Calculated properties

tantalum niobium germanide (TaNbGe) [#107], constrained to the TaNbSn lattice; DFT (PBEsol); phonon-limited resistivity at 300 K: 36 μΩ cm
Ti-Mg compound Ti4Mg3 [#191], constrained to the Ti4Al3 lattice; HSE06 hybrid DFT; lowest optical phonon at the zone centre (negative if imaginary): -109.7 cm⁻¹
V4ZnAlC2 [P-6m2], on the lattice of V4AuAlC2; r2SCAN meta-GGA; mean distance to the nearest neighbour: 2.196 Å; mean distance from the Zn site to its 12 nearest neighbours: 2.839 Å
Ti6InGaN2 [Fm-3m]; r2SCAN meta-GGA; density of states within about 0.4 eV of the Fermi level: 1.076 states/eV per atom; highest zone-centre vibration of the computed cell: 610.3 cm⁻¹
HgBe2SSe2 [#36]; WC; formation energy: -0.6 eV/atom
cubic boron arsenide; DFT-LDA; volume: 13 Å³/atom; vs expt.: volume 13.63 Å³/atom (diffraction)
strontium lead selenide (SrPb5Se6) [#12]; HSE06 hybrid DFT; formation energy: -0.9 eV/atom
Ta-Pt-Ga compound Ta2PtGa3 [#166]; r2SCAN meta-GGA; formation energy: -0.4 eV/atom
In3GaSe3S [Cm]; rVV10; volume: 29 Å³/atom
Au-In-Sn compound AuInSn [#129]; AM05; formation energy: -0.1 eV/atom
La2AsS [#123]; DFT (PBEsol); elastic constant C13: 22.35 GPa; elastic constant C33: 200.7 GPa; elastic constant C44: 27.75 GPa; Poisson's ratio (Hill average): 0.265; longitudinal speed of sound in a polycrystal: 4.815 km/s; transverse speed of sound in a polycrystal: 2.723 km/s
RuPt2AuAl2 [P-4m2]; optB86b-vdW; density of states within about 0.2 eV of the Fermi level: 0.667 states/eV per atom
B19 AuTi martensite, (001) in-plane biaxial strain of +0.5%; rVV10; volume: 18 Å³/atom; vs expt.: unstrained AuTi (Pm-3m): volume 17.23 Å³/atom (diffraction)
MgZnO2 [P-6m2], +3% biaxial strain in the (10-10) plane, other dimensions held; PET-OMat-S+D3(BJ) (machine-learned potential); energy relative to the unstrained cell: 17.82 meV/atom; mean in-plane stress, positive in tension: 7.866 GPa
potassium gallium selenide (KGaSe2) [#122]; r2SCAN meta-GGA; mean electronic relative permittivity: 4.937; long-wavelength refractive index (mean over directions): 2.222; birefringence (extraordinary less ordinary index): -0.079
Hf3SSe3Te2 [#156]; rVV10; volume: 27 Å³/atom
V-Au-Al compound VAuAl [#194]; r2SCAN meta-GGA (remark: not the ground state); calculated band gap: 0.0 eV
Ge3C [#160]; DFT-LDA; bulk modulus: 98 GPa
MgK2SiTe4 [#82]; r2SCAN meta-GGA; lowest optical phonon at the zone centre (negative if imaginary): 33.52 cm⁻¹
Ba2NI [#166]; DFT (PBEsol); volume: 30 Å³/atom
cadmium mercury sulfide (Cd5HgS6) [#156]; HSE06 hybrid DFT; calculated band gap: 1.6 eV
silver zinc vanadium telluride (Ag2ZnVTe4) [#82]; PET-OMat-S (machine-learned potential); elastic constant C44: 13.59 GPa; Poisson's ratio (Hill average): 0.382; longitudinal speed of sound in a polycrystal: 3.141 km/s; transverse speed of sound in a polycrystal: 1.372 km/s; elastic Debye temperature: 147.2 K
Cd5SSeTe3 [#160]; MACE-MPA-0 (machine-learned potential); volume: 33 Å³/atom
AgGeSb [#216], constrained to the AgSnSb lattice; optB88-vdW; density of states within about 0.2 eV of the Fermi level: 0.338 states/eV per atom; mean Fermi velocity: 5.577 10⁵ m/s